Calculated properties

## Lu₂BiSbO₆ in R3, No. 146, (0001) biaxial strain, ε = -0.5%
DFT (PBEsol) results
remark: without LO-TO splitting
top zone-centre optical mode: 642 1/cm

## Ga₃AlAs₃N in Pmm2, No. 25
DFT (PBEsol) results
remark: without LO-TO splitting
top zone-centre optical mode: 499 1/cm

## MgNb₂Ni₃ in P4/mmm, No. 123, (001) biaxial strain, ε = -1.6%
hybrid DFT (HSE06) results
remark: without LO-TO splitting
top zone-centre optical mode: 289 1/cm

## CaZrSe2 in P63/mmc
SevenNet-l3i5 (machine-learned potential) results
remark: without LO-TO splitting
top zone-centre optical mode: 218 1/cm

## tetradymite-type Sb₂SeTe₂
vdW-DF3-opt2 results
remark: without LO-TO splitting
top zone-centre optical mode: 174 1/cm
experimental value: highest zone-centre phonon = 168 cm⁻¹ (rhombohedral tetradymite-type, 300 K, polarised micro-Raman)

## Ni3In2Se2 in R-3m, -2.25% biaxial strain in the (11-20) plane, other dimensions held
DFT (r2SCAN) results
remark: without LO-TO splitting
top zone-centre optical mode: 352 1/cm

## Pb₆S₅ in C2/m, No. 12, (001) biaxial strain, ε = +1%
PET-OMAD-S (machine-learned potential) results
remark: without LO-TO splitting
top zone-centre optical mode: 219 1/cm

## SrAg₂Al₃ in P6/mmm, No. 191, in the SrPd₂Al₃ lattice
DFT (PBEsol) results
remark: without LO-TO splitting
top zone-centre optical mode: 380 1/cm

## Au3InSnBi in R3, +1.8% shear strain between [11-20] and [1-100]
DFT (r2SCAN) results
remark: without LO-TO splitting
top zone-centre optical mode: 147 1/cm

## vacancy-ordered double perovskite Cs₂HfBr₆, in the Cs₂HfCl₆ lattice
DFT (PBEsol) results
remark: without LO-TO splitting
top zone-centre optical mode: 211 1/cm

## LuHCl in R-3m
rVV10 results
remark: without LO-TO splitting
top zone-centre optical mode: 1122 1/cm

## MgZrRu₄ in F4̄3m, No. 216, +3% (001) biaxial strain, out-of-plane dimension fixed
PET-OMAD-S (machine-learned potential) results
remark: without LO-TO splitting
top zone-centre optical mode: 266 1/cm